First-principles data

| compound | symmetry | system | lab value | functional | calculated band gap [eV] |
|---|---|---|---|---|---|
| barium zirconium fluoride BaZrF6 | Cmme | - | - | DFT-r2SCAN | 7.19 |
| SrLaO2I | Cmcm | - | - | DFT-HSE06 | 4.63 |
| sodium aluminum tantalum oxide Na3AlTa2O8 | Pmc2_1 | - | - | DFT-r2SCAN | 3.23 |
| aluminum tungsten oxide AlWO4 | C2/m | start: r²SCAN | - | GW (G₀W₀@r2SCAN) | 2.71 |
| AlNa2BS4 | I-42m | - | - | DFT-r2SCAN | 2.34 |
| beryllium phosphide BeP | I4/mmm | - | - | DFT-r2SCAN | 0.00 |
| intermetallic PdBe4Zn | F-43m | - | - | DFT-r2SCAN | 0.00 |
| calcium tin nitride CaSnN2 | P6_3/mmc | - | CaSnN2 (R-3m): band gap = 2.3 eV (UV-vis diffuse reflectance) | DFT-HSE06 | 2.74 |
| thorium ruthenium carbide ThRuC2 | Amm2 | - | - | DFT-r2SCAN | 0.00 |
| Li2BeC2N4 | I-42d | - | - | DFT-HSE06 | 5.48 |
| Cs2PdC2 | P-3m1 | - | - | DFT-HSE06 | 2.58 |
| CaIrO3-type Al2O3 | Cmcm | - | Al2O3 (α (sapphire), R-3c): band gap = 8.8 eV | r2SCAN+rVV10 | 5.60 |
| cesium lead niobium oxide CsPb2Nb3O10 | P4/mmm | - | - | DD-r2SCANH with spin-orbit coupling | 3.10 |
| niobium sulfide Nb3S4 | P6_3/m | - | band gap = 0 eV (a metal, no gap) | DFT-r2SCAN | 0.00 |
| Pb5Sr3TeBr14 | Imm2 | - | - | HSE06+D3 | 2.71 |
| LiSi2N3 | Cmc21 | - | optical gap = 6.4 eV (the energy of exciton creation, at an unstated temperature, by diffuse reflectance) | DFT-HSE06 | 6.50 |
| KY2InTe4 | R-3m | - | - | r2SCAN+rVV10 | 0.69 |
| MoNaO3F | Pnma | - | - | DFT-HSE06 | 4.96 |
| iridium oxide IrO3 | Cmcm | - | - | HSE06+D3 | 0.00 |
| HgLaO2F | Pnma | - | - | DFT-HSE06 | 4.17 |
| PbBaTeO6 | P312 | - | - | DFT-HSE06 | 3.37 |
| iron gallium sulfide FeGa2S4 | P-3m1 | - | - | DFT-r2SCAN | 0.68 |
| BiBr | P63/mmc | - | BiBr (C2/m): band gap = 0.26 eV (4.2 K, scanning tunnelling spectroscopy away from step edges) | r2SCAN+rVV10 | 0.00 |
| Na3Li2ReO6 | C2/m | - | - | DFT-r2SCAN | 2.70 |
| Ca2SbI | R-3m | - | - | G0W0 with spin-orbit coupling | 2.18 |
| Cs2ZnSiTe4 | C2 | - | - | r2SCAN+rVV10 | 1.86 |
| Hg3GeF6 | C2/m | - | - | DFT-HSE06 | 2.65 |
| CaWO4 | I41/amd | - | - | r2SCAN+rVV10 | 4.90 |
| K2LiNbO4 | I-4 | - | - | G0W0 with spin-orbit coupling | 7.05 |
| TeSe | P3_221 | - | Se0.5Te0.5 (alloy, P3121): optical gap = 0.75 eV (approximate, nominal composition, optical absorption) | an optimally tuned hybrid with spin-orbit coupling | 0.93 |
| Ta3VBC3 | Cmcm | - | - | DFT-PBEsol | 0.00 |
| lanthanum yttrium sulfide LaYS3 | R3c | - | LaYS3 (P21/m): band gap = 2.0 eV (at an unstated temperature) | DFT-HSE06 | 3.55 |